Relaxed structures from a DFT study of N on Se's site in Bi2Se3 (R-3m)

They can include metastable forms and reference structures, such as a clean host or a free molecule. Learned potentials proposed many of the starting structures, and made any amorphous part.

A periodic cell (Bi20NSe29, charge +5), relaxed in r2SCAN+rVV10 with forces of up to 0.31 eV/Å left:
50
Lattice="-10.3616 3.5894 0 -4.1447 -4.7858 -9.76 -6.217 -5.9823 9.76" pbc="T T T"
Bi -12.311 -2.366 -7.993
Bi -8.286 -2.357 -7.86
Se -6.224 -3.681 -6.395
Se -10.366 -3.558 -6.341
Se -12.475 -0.041 -6.304
Se -14.723 -2.299 -4.377
Se -16.059 -4.241 -3.91
Se -12.322 -4.815 -3.552
Se -6.206 -1.235 -3.552
Se -8.223 -4.823 -3.458
Se -10.438 -1.276 -3.527
N -14.445 -1.506 -2.843
Bi -14.342 -5.953 -2.071
Bi -18.787 -6.042 -1.991
Bi -10.286 -6.046 -2.009
Bi -4.135 -2.489 -2.033
Bi -8.269 -2.371 -2.021
Bi -10.397 1.131 -2.04
Bi -12.418 -2.408 -1.842
Bi -6.238 -5.89 -1.621
Se -12.504 -7.203 -0.12
Se -4.055 -0.228 -0.081
Se -12.47 -0.076 -0.109
Se -8.289 0 -0.07
Se -8.214 -7.234 -0.047
Se -14.516 -3.657 0.022
Se -6.226 -3.574 -0.006
Se -16.677 -7.259 0.064
Se -10.405 -3.48 0.071
Bi -10.389 -1.369 1.838
Bi -2.265 -1.229 1.766
Bi -10.338 -8.415 1.91
Bi -14.501 -1.247 1.916
Bi -6.344 -1.188 1.924
Bi -12.48 -4.868 1.959
Bi -8.249 -4.875 2.018
Bi -16.563 -4.802 2.011
Se -4.167 -2.344 3.39
Se -14.508 -6.074 3.53
Se -10.381 -6.037 3.466
Se -6.182 -5.995 3.538
Se -12.428 -2.454 3.452
Se -8.34 -2.438 3.473
Se -8.344 -7.26 6.186
Se -14.538 -3.634 6.17
Se -10.395 -3.566 6.187
Se -6.224 -3.584 6.172
Bi -12.52 -4.797 7.684
Bi -8.346 -4.801 7.67
Se -16.461 -2.312 9.516

A periodic cell (Bi38NSe56, charge +5), relaxed in r2SCAN+rVV10 with forces of up to 0.16 eV/Å left:
95
Lattice="-4.1447 9.5717 -9.76 -14.5063 3.5894 0 -4.1447 11.9646 9.76" pbc="T T T"
Bi -16.453 12.014 -8.067
Bi -12.379 11.898 -7.802
Bi -8.293 11.981 -7.793
Se -14.525 10.701 -6.355
Se -10.341 10.736 -6.277
Se -6.186 10.734 -6.326
Se -16.563 14.328 -6.324
Se -12.467 14.33 -6.278
Se -8.283 14.361 -6.247
Se -4.124 7.664 -4.174
Se -10.312 5.945 -3.495
Se -6.203 5.977 -3.472
Se -12.416 9.557 -3.504
Se -8.194 9.602 -3.465
Se -16.771 9.667 -3.53
Se -10.355 13.155 -3.524
Se -6.228 13.196 -3.516
Se -12.446 16.741 -3.528
Se -16.567 16.79 -3.501
Se -8.316 16.759 -3.544
Se -14.573 13.143 -3.449
N -4.183 8.932 -3.059
Bi -10.341 8.39 -1.996
Bi -8.293 11.94 -2.011
Bi -12.403 11.981 -1.973
Bi -10.38 15.575 -1.992
Bi -6.225 15.6 -2.038
Bi -18.631 15.695 -1.961
Bi -12.413 19.109 -1.986
Bi -8.292 19.141 -1.993
Bi -16.531 19.17 -1.964
Bi -8.301 4.794 -1.941
Bi -14.368 8.32 -1.879
Bi -14.494 15.563 -1.948
Bi -4.157 4.677 -1.785
Bi -6.253 8.4 -1.677
Bi -16.496 12.037 -1.695
Se -18.662 17.785 -0.169
Se -12.458 7.195 -0.141
Se -8.251 7.161 -0.07
Se -14.559 10.748 -0.082
Se -10.368 10.752 -0.059
Se -10.364 17.928 -0.054
Se -20.706 21.535 -0.059
Se -6.212 3.562 0.015
Se -2.06 3.582 -0.037
Se -6.201 10.736 -0.032
Se -12.443 14.337 -0.042
Se -16.6 14.352 -0.034
Se -14.512 17.944 -0.027
Se -16.573 21.531 -0.014
Se -10.413 3.533 0.051
Se -4.161 7.141 0.06
Se -8.279 14.468 0.071
Se -12.325 21.481 0.075
Bi -8.347 16.561 1.811
Bi -12.452 16.726 1.844
Bi -10.517 20.369 1.777
Bi -14.518 5.948 1.903
Bi -12.427 9.555 1.926
Bi -8.288 9.599 1.919
Bi -10.427 13.097 1.871
Bi -14.517 13.164 1.925
Bi -16.567 16.733 1.935
Bi -18.662 20.343 1.878
Bi -14.559 20.293 1.908
Bi -10.346 5.975 2.019
Bi -6.186 5.986 1.981
Bi -4.142 9.545 1.979
Bi -16.582 9.551 1.961
Bi -6.196 13.105 1.973
Se -14.479 8.344 3.443
Se -8.307 11.945 3.449
Se -14.498 15.539 3.443
Se -10.369 15.49 3.399
Se -6.215 15.5 3.408
Se -16.608 19.114 3.449
Se -12.436 19.137 3.403
Se -10.384 8.386 3.463
Se -6.24 8.388 3.488
Se -16.557 11.945 3.481
Se -12.455 11.933 3.453
Se -18.625 15.544 3.492
Se -14.492 10.756 6.217
Se -10.347 10.778 6.244
Se -6.221 10.757 6.24
Se -16.568 14.312 6.217
Se -18.626 17.935 6.238
Se -12.419 14.36 6.275
Se -8.29 14.355 6.306
Bi -16.605 16.706 7.731
Bi -14.537 13.086 7.772
Bi -6.168 13.145 7.774
Bi -10.399 13.165 7.756
Se -18.621 15.553 9.699

A periodic cell (Bi38NSe56, charge -1), relaxed in r2SCAN+rVV10:
95
Lattice="-4.1447 9.5717 -9.76 -14.5063 3.5894 0 -4.1447 11.9646 9.76" pbc="T T T"
Bi -16.575 11.96 -7.835
Bi -12.451 11.95 -7.839
Bi -8.294 11.961 -7.813
Se -4.143 7.206 -6.264
Se -14.52 10.75 -6.284
Se -10.377 10.77 -6.272
Se -6.198 10.755 -6.26
Se -16.593 14.338 -6.28
Se -12.463 14.344 -6.277
Se -8.314 14.35 -6.268
Se -10.343 6.004 -3.492
Se -6.167 6.006 -3.504
Se -16.638 9.594 -3.505
Se -12.451 9.585 -3.481
Se -8.256 9.609 -3.504
Se -6.237 13.094 -3.506
Se -14.569 13.188 -3.507
Se -10.404 13.163 -3.479
Se -16.579 16.681 -3.508
Se -12.431 16.749 -3.486
Se -8.287 16.723 -3.474
N -4.156 9.566 -2.777
Bi -4.146 4.782 -1.954
Bi -5.978 8.519 -2.002
Bi -8.312 11.965 -1.956
Bi -16.842 12.107 -2.004
Bi -18.665 15.262 -2.006
Bi -14.517 15.545 -1.955
Bi -12.426 4.805 -1.938
Bi -8.247 4.836 -1.942
Bi -14.548 8.429 -1.939
Bi -10.318 8.403 -1.938
Bi -12.515 11.976 -1.936
Bi -10.368 15.549 -1.921
Bi -6.2 15.481 -1.935
Bi -16.605 19.068 -1.941
Bi -12.438 19.141 -1.923
Bi -8.283 19.127 -1.929
Se -10.354 3.588 -0.027
Se -6.224 3.576 0.01
Se -2.076 3.584 0.007
Se -4.159 7.144 0.04
Se -12.443 7.19 -0.027
Se -8.287 7.193 0.001
Se -14.554 10.782 0.015
Se -10.395 10.773 0
Se -6.255 10.783 0.037
Se -16.565 14.368 0.046
Se -12.442 14.352 0.019
Se -8.298 14.367 0.023
Se -18.656 17.899 0.008
Se -14.513 17.943 0.015
Se -10.363 17.945 0.011
Se -20.727 21.507 -0.01
Se -16.585 21.508 -0.012
Se -12.437 21.535 0.002
Bi -14.503 5.973 1.929
Bi -10.36 5.994 1.905
Bi -6.247 5.973 1.928
Bi -16.585 9.563 1.936
Bi -12.473 9.579 1.901
Bi -8.324 9.56 1.931
Bi -14.518 13.145 1.938
Bi -10.375 13.154 1.939
Bi -6.229 13.161 1.935
Bi -16.596 16.749 1.938
Bi -12.447 16.74 1.943
Bi -8.296 16.747 1.946
Bi -18.66 20.303 1.902
Bi -14.514 20.332 1.932
Bi -10.359 20.34 1.932
Bi -4.166 9.564 1.952
Se -14.51 8.357 3.495
Se -10.391 8.363 3.482
Se -6.241 8.368 3.495
Se -16.594 11.956 3.504
Se -12.437 11.951 3.499
Se -8.303 11.958 3.494
Se -10.37 15.548 3.501
Se -18.666 15.551 3.504
Se -14.512 15.552 3.5
Se -6.222 15.558 3.498
Se -12.431 19.147 3.493
Se -16.585 19.152 3.497
Se -14.512 10.735 6.275
Se -10.373 10.745 6.283
Se -6.218 10.761 6.28
Se -8.293 14.339 6.271
Se -16.58 14.352 6.275
Se -12.431 14.362 6.279
Se -18.658 17.966 6.279
Bi -10.369 13.146 7.828
Bi -14.501 13.155 7.827
Bi -6.21 13.163 7.832
Se -18.644 15.552 9.744

A periodic cell (Bi38NSe56, charge +1), relaxed in r2SCAN+rVV10 with forces of up to 0.10 eV/Å left:
95
Lattice="-4.1447 9.5717 -9.76 -14.5063 3.5894 0 -4.1447 11.9646 9.76" pbc="T T T"
Se -4.206 9.574 -9.745
Bi -16.52 12.051 -7.801
Bi -8.401 12.062 -7.812
Bi -12.456 11.974 -7.743
Se -6.382 10.834 -6.312
Se -14.549 10.826 -6.222
Se -10.415 10.808 -6.208
Se -16.637 14.377 -6.246
Se -12.447 14.402 -6.243
Se -8.34 14.392 -6.238
Se -4.606 9.256 -4.133
Se -6.389 5.89 -3.482
Se -8.46 9.575 -3.484
Se -16.7 9.662 -3.468
Se -12.402 16.751 -3.465
Se -10.439 5.996 -3.442
Se -12.497 9.607 -3.442
Se -6.191 13.057 -3.436
Se -14.447 13.202 -3.439
Se -10.349 13.168 -3.427
Se -8.278 16.722 -3.434
Se -16.516 16.759 -3.433
N -18.086 13.405 -2.68
Bi -6.259 8.362 -2.186
Bi -12.539 4.793 -1.917
Bi -8.367 4.792 -1.895
Bi -4.176 4.806 -1.889
Bi -14.591 8.449 -1.919
Bi -8.269 11.893 -1.937
Bi -12.426 11.989 -1.876
Bi -18.507 15.428 -1.851
Bi -6.184 15.489 -1.916
Bi -14.461 15.561 -1.886
Bi -10.368 15.573 -1.894
Bi -16.56 19.112 -1.854
Bi -12.419 19.115 -1.904
Bi -8.305 19.124 -1.882
Bi -10.471 8.363 -1.842
Bi -16.547 12.069 -1.839
Se -6.319 3.602 -0.001
Se -2.152 3.604 -0.008
Se -12.536 7.178 0.027
Se -8.367 7.152 -0.002
Se -4.174 7.183 0.005
Se -6.22 10.756 0.027
Se -20.741 21.491 0.025
Se -14.452 10.741 0.121
Se -10.377 10.756 0.073
Se -16.506 14.393 0.118
Se -12.42 14.354 0.091
Se -10.381 17.947 0.053
Se -18.639 17.963 0.112
Se -14.515 17.965 0.087
Se -16.608 21.543 0.06
Se -12.408 21.482 0.114
Se -10.561 3.505 0.155
Se -8.301 14.427 0.162
Bi -6.234 6.013 1.929
Bi -4.154 9.542 1.949
Bi -16.621 9.59 1.936
Bi -8.3 16.547 1.909
Bi -10.564 20.453 1.87
Bi -14.562 6.002 1.953
Bi -10.348 6.057 1.997
Bi -12.475 9.541 1.99
Bi -8.29 9.567 1.961
Bi -14.496 13.144 2.033
Bi -10.412 13.068 2.033
Bi -6.182 13.054 1.987
Bi -12.452 16.733 1.979
Bi -16.583 16.757 2.028
Bi -18.7 20.317 1.958
Bi -14.618 20.338 2.022
Se -14.558 8.356 3.53
Se -6.208 8.366 3.515
Se -16.6 11.944 3.533
Se -10.366 15.505 3.527
Se -6.251 15.499 3.519
Se -12.489 19.18 3.515
Se -10.325 8.37 3.559
Se -12.449 11.91 3.601
Se -8.286 11.91 3.553
Se -18.645 15.505 3.559
Se -14.497 15.552 3.575
Se -16.636 19.163 3.588
Se -14.513 10.72 6.311
Se -6.223 10.75 6.306
Se -10.369 10.755 6.331
Se -16.6 14.337 6.313
Se -12.48 14.32 6.302
Se -8.339 14.355 6.308
Se -18.707 17.975 6.284
Bi -10.445 13.186 7.812
Bi -6.232 13.169 7.834
Bi -14.571 13.081 7.875

A periodic cell (Bi38NSe56, charge +3), relaxed in r2SCAN+rVV10:
95
Lattice="-4.1447 9.5717 -9.76 -14.5063 3.5894 0 -4.1447 11.9646 9.76" pbc="T T T"
Bi -16.41 12.1 -7.97
Bi -6.374 8.499 -7.841
Bi -12.342 11.999 -7.78
Bi -8.303 12.08 -7.767
Se -14.515 10.77 -6.294
Se -6.223 10.852 -6.273
Se -16.558 14.353 -6.276
Se -10.343 10.812 -6.213
Se -12.442 14.373 -6.2
Se -8.291 14.415 -6.184
Se -4.761 8.182 -4.404
Se -5.977 6.098 -3.57
Se -12.444 9.625 -3.45
Se -14.596 13.184 -3.453
Se -6.238 13.212 -3.466
Se -16.591 16.789 -3.461
Se -12.464 16.777 -3.457
Se -8.321 16.793 -3.477
Se -10.337 6.044 -3.448
Se -16.562 9.582 -3.439
Se -8.219 9.676 -3.392
Se -10.406 13.21 -3.448
N -4.255 9.078 -2.913
Bi -8.346 12.009 -1.951
Bi -6.22 15.631 -1.964
Bi -12.475 4.831 -1.921
Bi -4.044 4.788 -1.88
Bi -8.27 4.952 -1.944
Bi -14.476 8.425 -1.863
Bi -10.377 8.465 -1.887
Bi -16.738 11.97 -1.903
Bi -12.507 12.016 -1.899
Bi -14.561 15.551 -1.895
Bi -10.412 15.624 -1.911
Bi -18.674 15.651 -1.909
Bi -12.439 19.148 -1.915
Bi -16.555 19.188 -1.911
Bi -8.305 19.175 -1.912
Bi -6.168 8.546 -1.612
Se -18.669 17.811 -0.112
Se -14.474 3.639 0.01
Se -12.399 7.225 0.02
Se -8.288 7.177 0.021
Se -10.369 10.819 0.027
Se -6.209 10.818 0.036
Se -16.614 14.377 0.026
Se -12.447 14.397 0.044
Se -14.523 17.989 0.046
Se -10.363 17.994 0.036
Se -20.687 21.573 -0.015
Se -16.579 21.558 0.032
Se -10.368 3.613 0.062
Se -6.247 3.631 0.054
Se -2.053 3.62 0.051
Se -4.16 7.179 0.107
Se -14.529 10.792 0.053
Se -8.282 14.537 0.152
Se -12.323 21.518 0.161
Bi -14.503 6.036 1.929
Bi -12.469 9.62 1.931
Bi -14.53 13.2 1.949
Bi -8.338 16.634 1.88
Bi -16.575 16.75 1.948
Bi -12.465 16.785 1.932
Bi -6.218 6.019 2.035
Bi -10.335 6.078 2.038
Bi -16.552 9.61 2.016
Bi -8.312 9.618 2.017
Bi -4.131 9.586 2.024
Bi -10.432 13.16 1.967
Bi -18.646 20.404 1.951
Bi -14.573 20.359 1.99
Bi -6.2 13.171 2.069
Se -14.481 8.398 3.53
Se -12.467 11.999 3.523
Se -8.31 11.984 3.542
Se -14.513 15.59 3.512
Se -10.366 15.561 3.489
Se -6.223 15.564 3.5
Se -16.612 19.164 3.519
Se -12.459 19.201 3.51
Se -10.365 8.431 3.558
Se -6.232 8.419 3.559
Se -16.566 12.005 3.557
Se -18.634 15.576 3.564
Se -14.498 10.808 6.274
Se -10.355 10.83 6.314
Se -6.226 10.797 6.305
Se -16.58 14.392 6.3
Se -12.404 14.45 6.324
Se -8.285 14.384 6.322
Se -18.656 17.99 6.3
Bi -14.537 13.162 7.837
Bi -6.182 13.191 7.85
Bi -10.413 13.253 7.835

A periodic cell (Bi38NSe56, atomic moments summing to 0.6 μB), relaxed in r2SCAN+rVV10:
95
Lattice="-4.1447 9.5717 -9.76 -14.5063 3.5894 0 -4.1447 11.9646 9.76" pbc="T T T"
Se -18.627 13.155 -9.636
Bi -12.42 11.975 -7.792
Bi -8.285 11.98 -7.77
Bi -6.136 8.42 -7.544
Bi -16.674 12.025 -7.531
Se -12.389 14.372 -6.265
Se -8.271 14.399 -6.258
Se -14.48 10.748 -6.189
Se -10.357 10.768 -6.234
Se -6.193 10.859 -6.182
Se -16.532 14.46 -6.201
Se -4.138 7.731 -5.41
N -4.135 8.69 -3.732
Se -6.275 5.817 -3.464
Se -16.526 9.408 -3.502
Se -12.404 9.554 -3.455
Se -8.247 9.599 -3.521
Se -14.532 13.16 -3.546
Se -16.569 16.8 -3.463
Se -10.354 5.943 -3.412
Se -10.356 13.187 -3.448
Se -6.205 13.23 -3.443
Se -12.423 16.764 -3.44
Se -8.29 16.807 -3.432
Bi -5.93 8.324 -2.341
Bi -16.839 11.904 -2.345
Bi -4.123 4.707 -1.867
Bi -14.439 8.369 -1.858
Bi -10.271 8.385 -1.919
Bi -12.467 11.965 -1.939
Bi -8.269 11.992 -1.912
Bi -14.526 15.526 -1.923
Bi -10.364 15.579 -1.872
Bi -6.235 15.642 -1.885
Bi -18.656 15.69 -1.864
Bi -16.524 19.182 -1.923
Bi -12.431 4.768 -1.843
Bi -8.336 4.757 -1.806
Bi -12.39 19.122 -1.845
Bi -8.269 19.152 -1.821
Se -4.137 7.166 -0.05
Se -18.634 17.833 -0.097
Se -2.059 3.579 0.035
Se -12.393 7.191 0.031
Se -8.224 7.208 -0.017
Se -14.544 10.795 -0.035
Se -10.361 10.797 -0.025
Se -6.191 10.786 -0.023
Se -16.582 14.347 -0.025
Se -12.431 14.369 0.007
Se -14.491 17.93 0.028
Se -10.42 3.544 0.136
Se -6.196 3.568 0.055
Se -8.27 14.44 0.073
Se -10.344 17.954 0.076
Se -20.713 21.527 0.078
Se -16.563 21.51 0.064
Se -12.346 21.494 0.142
Bi -10.279 6.032 1.915
Bi -6.183 6.013 1.916
Bi -16.577 9.606 1.89
Bi -12.454 9.624 1.885
Bi -8.279 9.578 1.901
Bi -4.14 9.571 1.876
Bi -6.23 13.097 1.912
Bi -14.519 13.161 1.9
Bi -10.358 13.172 1.928
Bi -16.547 16.681 1.928
Bi -12.407 16.759 1.945
Bi -14.47 6.032 1.965
Bi -14.493 20.328 1.974
Bi -18.652 20.376 2.028
Bi -8.264 16.827 2.06
Se -14.495 8.437 3.478
Se -10.343 8.417 3.46
Se -6.211 8.398 3.466
Se -16.581 11.974 3.464
Se -12.438 11.985 3.474
Se -8.285 11.955 3.485
Se -18.647 15.515 3.471
Se -14.499 15.531 3.495
Se -10.341 15.541 3.504
Se -6.216 15.531 3.502
Se -16.579 19.108 3.503
Se -12.437 19.13 3.563
Se -14.485 10.804 6.322
Se -10.303 10.776 6.318
Se -8.256 14.292 6.345
Se -6.185 10.753 6.352
Se -16.565 14.348 6.355
Se -12.398 14.329 6.382
Se -18.631 17.916 6.353
Bi -10.32 13.125 7.923
Bi -6.178 13.124 7.926
Bi -14.499 13.158 7.916

A periodic cell (Bi38NSe56, charge +2, atomic moments summing to 0.7 μB), relaxed in r2SCAN+rVV10:
95
Lattice="-4.1447 9.5717 -9.76 -14.5063 3.5894 0 -4.1447 11.9646 9.76" pbc="T T T"
Se -4.185 9.561 -9.705
Bi -16.502 12.021 -7.8
Bi -12.434 11.956 -7.714
Bi -8.366 12.039 -7.742
Se -14.537 10.777 -6.209
Se -10.399 10.786 -6.167
Se -6.312 10.787 -6.228
Se -16.634 14.34 -6.206
Se -12.438 14.391 -6.208
Se -8.321 14.398 -6.205
Se -4.624 9.005 -3.993
Se -16.673 9.631 -3.455
Se -6.364 5.894 -3.418
Se -10.416 5.957 -3.42
Se -8.438 9.549 -3.44
Se -12.493 9.582 -3.435
Se -6.191 13.062 -3.437
Se -14.417 13.195 -3.43
Se -10.341 13.17 -3.43
Se -8.27 16.726 -3.422
Se -16.528 16.756 -3.411
Se -12.404 16.761 -3.449
N -17.987 13.456 -2.902
Bi -8.355 4.748 -1.886
Bi -12.527 4.767 -1.888
Bi -4.16 4.794 -1.856
Bi -6.394 8.292 -1.901
Bi -14.575 8.418 -1.894
Bi -8.278 11.89 -1.937
Bi -12.397 11.977 -1.862
Bi -16.499 12.077 -1.884
Bi -18.536 15.441 -1.858
Bi -6.18 15.49 -1.904
Bi -14.458 15.571 -1.861
Bi -10.361 15.57 -1.887
Bi -12.411 19.113 -1.881
Bi -8.296 19.114 -1.862
Bi -10.487 8.349 -1.843
Bi -16.552 19.108 -1.832
Se -2.135 3.585 0.04
Se -8.394 7.115 0.046
Se -4.185 7.206 -0.016
Se -6.215 10.722 0.013
Se -20.726 21.48 0.049
Se -6.272 3.576 0.061
Se -12.524 7.157 0.058
Se -10.366 10.745 0.078
Se -14.496 10.762 0.061
Se -12.416 14.345 0.089
Se -16.524 14.37 0.088
Se -18.641 17.908 0.093
Se -10.369 17.932 0.079
Se -14.505 17.952 0.102
Se -16.587 21.523 0.099
Se -10.534 3.498 0.19
Se -8.298 14.418 0.169
Se -12.374 21.473 0.18
Bi -8.302 16.527 1.918
Bi -10.538 20.415 1.912
Bi -14.553 5.979 1.975
Bi -6.227 6.002 1.967
Bi -12.471 9.545 1.986
Bi -4.145 9.537 1.973
Bi -16.609 9.582 1.958
Bi -8.293 9.557 1.995
Bi -14.498 13.145 2.027
Bi -10.409 13.067 2.039
Bi -6.176 13.055 2.019
Bi -16.573 16.74 2.031
Bi -12.443 16.717 2.002
Bi -18.681 20.298 1.975
Bi -10.384 6.019 2.06
Bi -14.595 20.319 2.058
Se -14.559 8.372 3.53
Se -6.208 8.368 3.538
Se -16.591 11.945 3.544
Se -10.359 15.491 3.549
Se -6.238 15.463 3.535
Se -10.364 8.387 3.571
Se -12.458 11.91 3.594
Se -8.29 11.905 3.57
Se -18.636 15.496 3.575
Se -14.497 15.528 3.584
Se -16.627 19.125 3.602
Se -12.466 19.145 3.552
Se -14.5 10.723 6.332
Se -6.213 10.743 6.332
Se -16.582 14.318 6.339
Se -12.45 14.297 6.329
Se -8.319 14.341 6.341
Se -18.691 17.942 6.311
Se -10.359 10.754 6.354
Bi -10.417 13.17 7.848
Bi -14.559 13.067 7.902
Bi -6.216 13.155 7.866

A periodic cell (Bi38NSe56, charge +5), relaxed in r2SCAN+rVV10 with forces of up to 0.12 eV/Å left:
95
Lattice="-4.1447 9.5717 -9.76 -14.5063 3.5894 0 -4.1447 11.9646 9.76" pbc="T T T"
Bi -16.456 12.016 -8.074
Bi -12.372 11.906 -7.803
Bi -8.287 11.99 -7.783
Se -14.521 10.725 -6.349
Se -10.343 10.742 -6.256
Se -6.177 10.735 -6.315
Se -16.566 14.32 -6.34
Se -12.466 14.336 -6.255
Se -8.286 14.365 -6.228
Se -4.123 7.705 -4.204
Se -16.787 9.671 -3.569
Se -8.319 16.75 -3.564
Se -10.315 5.952 -3.524
Se -6.21 5.971 -3.478
Se -12.432 9.549 -3.523
Se -8.2 9.587 -3.478
Se -10.367 13.148 -3.539
Se -6.22 13.175 -3.53
Se -12.454 16.742 -3.541
Se -16.571 16.77 -3.515
Se -14.578 13.142 -3.449
N -4.192 8.941 -3.048
Bi -8.305 4.793 -1.965
Bi -10.356 8.387 -2
Bi -8.304 11.93 -2.017
Bi -12.416 11.969 -1.975
Bi -10.393 15.567 -1.996
Bi -6.229 15.589 -2.048
Bi -12.427 19.106 -1.99
Bi -8.309 19.129 -2.004
Bi -16.538 19.154 -1.971
Bi -14.376 8.309 -1.87
Bi -14.505 15.559 -1.946
Bi -18.642 15.685 -1.945
Bi -4.163 4.679 -1.8
Bi -6.25 8.389 -1.692
Bi -16.506 12.024 -1.684
Se -18.657 17.792 -0.164
Se -12.455 7.194 -0.134
Se -8.256 7.153 -0.079
Se -14.559 10.747 -0.076
Se -10.363 10.754 -0.051
Se -10.365 17.929 -0.057
Se -20.692 21.524 -0.068
Se -10.42 3.536 0.046
Se -6.214 3.561 0.001
Se -2.071 3.586 -0.029
Se -6.209 10.728 -0.04
Se -16.596 14.346 -0.024
Se -12.439 14.336 -0.036
Se -14.514 17.95 -0.018
Se -16.567 21.524 -0.011
Se -4.166 7.141 0.061
Se -8.283 14.462 0.067
Se -12.332 21.483 0.08
Bi -8.328 16.56 1.793
Bi -10.508 20.378 1.776
Bi -14.518 5.963 1.892
Bi -12.417 9.562 1.938
Bi -8.279 9.601 1.923
Bi -10.406 13.11 1.885
Bi -14.501 13.168 1.938
Bi -12.435 16.735 1.856
Bi -14.546 20.298 1.921
Bi -18.65 20.357 1.892
Bi -10.335 5.976 2.027
Bi -6.185 5.985 1.984
Bi -16.573 9.557 1.974
Bi -4.132 9.553 1.986
Bi -6.19 13.105 1.982
Bi -16.552 16.748 1.952
Se -10.357 15.505 3.414
Se -6.219 15.502 3.419
Se -12.419 19.139 3.427
Se -14.48 8.349 3.462
Se -10.379 8.386 3.481
Se -6.239 8.381 3.497
Se -12.442 11.937 3.472
Se -8.3 11.944 3.471
Se -16.559 11.955 3.501
Se -18.627 15.549 3.514
Se -14.489 15.544 3.462
Se -16.602 19.123 3.477
Se -14.494 10.752 6.204
Se -10.352 10.771 6.224
Se -6.228 10.761 6.223
Se -16.566 14.31 6.206
Se -12.412 14.356 6.244
Se -18.633 17.936 6.226
Se -8.292 14.35 6.289
Bi -10.41 13.157 7.75
Bi -16.606 16.699 7.727
Bi -14.534 13.086 7.766
Bi -6.179 13.145 7.767
Se -18.616 15.554 9.693

A periodic cell (Bi38NSe56, charge +4, atomic moments summing to 0.7 μB), relaxed in r2SCAN+rVV10:
95
Lattice="-4.1447 9.5717 -9.76 -14.5063 3.5894 0 -4.1447 11.9646 9.76" pbc="T T T"
Bi -16.401 12.049 -8.035
Bi -12.336 11.961 -7.798
Bi -8.295 12.026 -7.791
Se -14.519 10.746 -6.323
Se -6.193 10.772 -6.306
Se -16.553 14.315 -6.311
Se -10.332 10.761 -6.237
Se -12.443 14.342 -6.221
Se -8.276 14.368 -6.2
Se -4.628 8.179 -4.376
Se -10.313 6.001 -3.495
Se -6.052 6.119 -3.537
Se -16.546 9.553 -3.452
Se -12.421 9.576 -3.499
Se -14.568 13.137 -3.466
Se -10.37 13.159 -3.508
Se -6.219 13.18 -3.499
Se -12.461 16.744 -3.508
Se -16.58 16.764 -3.487
Se -8.312 16.762 -3.532
Se -8.202 9.61 -3.411
N -4.257 9.076 -2.951
Bi -8.264 4.88 -2
Bi -8.314 11.961 -1.987
Bi -10.398 15.583 -1.967
Bi -6.22 15.602 -2.016
Bi -12.432 19.119 -1.971
Bi -8.304 19.146 -1.977
Bi -4.042 4.767 -1.878
Bi -14.452 8.364 -1.913
Bi -10.375 8.415 -1.929
Bi -12.44 11.977 -1.945
Bi -14.533 15.537 -1.917
Bi -18.642 15.669 -1.908
Bi -16.542 19.174 -1.948
Bi -16.573 11.928 -1.834
Bi -6.227 8.457 -1.567
Se -18.664 17.807 -0.13
Se -20.677 21.551 -0.059
Se -10.361 3.575 0.04
Se -6.226 3.589 0.041
Se -2.056 3.592 0.006
Se -8.264 7.144 -0.013
Se -12.387 7.183 -0.008
Se -14.569 10.787 -0.038
Se -10.366 10.781 -0.003
Se -6.213 10.786 0.034
Se -16.604 14.338 -0.004
Se -12.431 14.358 -0.001
Se -14.511 17.954 -0.001
Se -10.358 17.951 -0.032
Se -16.567 21.533 0
Se -4.151 7.158 0.083
Se -8.274 14.498 0.108
Se -12.329 21.502 0.095
Bi -8.326 16.597 1.838
Bi -10.514 20.418 1.819
Bi -14.492 5.988 1.896
Bi -12.426 9.564 1.938
Bi -10.418 13.129 1.933
Bi -14.513 13.181 1.937
Bi -16.558 16.734 1.936
Bi -12.443 16.756 1.888
Bi -14.56 20.328 1.95
Bi -18.64 20.381 1.922
Bi -10.344 6.022 2.026
Bi -6.198 5.979 2.024
Bi -16.558 9.571 2.003
Bi -8.29 9.607 1.994
Bi -4.121 9.565 2.015
Bi -6.188 13.145 2.047
Se -14.478 8.359 3.495
Se -10.383 8.405 3.534
Se -6.233 8.392 3.538
Se -16.55 11.971 3.533
Se -12.45 11.96 3.493
Se -8.301 11.963 3.521
Se -10.352 15.54 3.454
Se -6.219 15.548 3.473
Se -18.618 15.557 3.545
Se -14.491 15.568 3.484
Se -16.601 19.134 3.49
Se -12.428 19.173 3.457
Se -14.49 10.773 6.226
Se -6.225 10.771 6.245
Se -16.566 14.357 6.246
Se -18.631 17.95 6.24
Se -10.353 10.808 6.265
Se -12.398 14.415 6.269
Se -8.277 14.376 6.288
Bi -14.535 13.121 7.787
Bi -10.399 13.224 7.788
Bi -6.175 13.163 7.788
Bi -16.607 16.752 7.79
Se -18.606 15.577 9.714
